SG4 predicts that Sn2Zr6O [#225] has an average volume per atom of 19.5 Å³ per atom.
HSE06 gives ordered In0.75Al0.25P0.25As0.75 [#25] (external pressure of 2 GPa) an average volume per atom of 25.5 Å³ per atom.
r2SCAN predicts that Ra2LaSbO6 [R-3] (remark: doubtful) has an average volume per atom of 16.7 Å³ per atom.
PBEsol predicts that Ga3P2As [#119] has an average volume per atom of 20.9 Å³ per atom.
SCAN gives GeSi2 [#119] (biaxial ε_∥ = -3%, (001) plane) an average volume per atom of 20.1 Å³ per atom.
PBEsol predicts that VP [P-6m2] has an average volume per atom of 12.9 Å³ per atom. Experimentally, VP (P63/mmc) has a volume of 13.62 Å³/atom (diffraction).
AM05 gives h-Al2Ti (biaxial ε_∥ = -1%, (100) plane) an average volume per atom of 15.3 Å³ per atom. Experiment gives unstrained Al2Ti (Cmmm) a volume of 16.09 Å³/atom (diffraction).
PBEsol predicts that HfSi2C3 [Imm2] has an average volume per atom of 11.9 Å³ per atom.
optB88-vdW gives Sc2PBi [#194] (biaxial ε_∥ = +1.5%, (11-20) plane) an average volume per atom of 22.7 Å³ per atom.
r2SCAN gives AgPt3Ru2 [#123] an average volume per atom of 15.0 Å³ per atom.
B1WC gives AlGaNP [#156] (external pressure of 4.5 GPa) an average volume per atom of 14.7 Å³ per atom.
HSE06 predicts that FrOsF6 [R-3] has an average volume per atom of 20.7 Å³ per atom.
r2SCAN+D3(BJ) predicts that K4H2ClBr [#10] has an average volume per atom of 27.6 Å³ per atom.
PET-OMAD-S (machine-learned potential) gives ordered SnS0.2Se0.6Te0.2 [#160] an average volume per atom of 26.6 Å³ per atom.
r2SCAN+rVV10+SOC gives ordered HgGe0.5Si0.5Bi2 [#82] an average volume per atom of 34.1 Å³ per atom.
PBEsol gives MoW2Nb2Ta [#65] an average volume per atom of 16.4 Å³ per atom.
MEAM (force field) gives Ni3CoMn [#8] an average volume per atom of 11.3 Å³ per atom.
PET-OMAD-S+D3(BJ) (machine-learned potential) gives HgLi2Br4 [#121] (external pressure of 1 GPa) an average volume per atom of 24.8 Å³ per atom.
PET-OMat-S (machine-learned potential) predicts that Cs2Pb2I3Cl2Br [Amm2] has an average volume per atom of 44.2 Å³ per atom.
PET-OMAD-S (machine-learned potential) gives ordered Zn0.5Hg0.5S0.25Se0.25Te0.5 [#42] an average volume per atom of 27.3 Å³ per atom.
HSE06 gives AlGaInAs3 [#20] an average volume per atom of 24.6 Å³ per atom.
Hartree-Fock+SOC predicts that HgLiAgSiS4 [#82] has an average volume per atom of 23.5 Å³ per atom.
EAM (force field) predicts that Al3Co2 [#164] has an average volume per atom of 15.5 Å³ per atom.
PET-MAD-S 1.6 (machine-learned potential) predicts that LiLaTiO4 [P4/nmm] has an average volume per atom of 12.2 Å³ per atom. As measured, it has a volume of 12.28 Å³/atom (diffraction).
PBEsol predicts that InGa3AsBi3 [Amm2] (+0.5% biaxial strain in the (001) plane) has an average volume per atom of 30.9 Å³ per atom.
optB88-vdW gives MoAl [Cmcm] an average volume per atom of 15.3 Å³ per atom.
PET-OMat-S (machine-learned potential) gives anatase-type zirconia (biaxial ε_∥ = -1.2%, (110) plane) an average volume per atom of 14.5 Å³ per atom. In the lab, unstrained ZrO2 (P21/c) shows a volume of 11.72 Å³/atom (diffraction).
r2SCAN predicts that SnCuAg [#107] has an average volume per atom of 17.8 Å³ per atom.
PBEsol predicts that Fe2CdSiP [#107] has an average volume per atom of 13.3 Å³ per atom.
GFN1-xTB (tight binding) predicts that GaAl3As3Sb [Cm] (-0.5% biaxial strain in the (100) plane) has an average volume per atom of 23.0 Å³ per atom.
HISS predicts that Ca3SeC3 [#187] has an average volume per atom of 18.9 Å³ per atom.
HSE06 gives ZnBaGe [#194] (biaxial ε_∥ = +2.4%, (0001) plane) an average volume per atom of 28.9 Å³ per atom. Experiment gives unstrained ZnBaGe (P63/mmc) a volume of 27.68 Å³/atom (diffraction).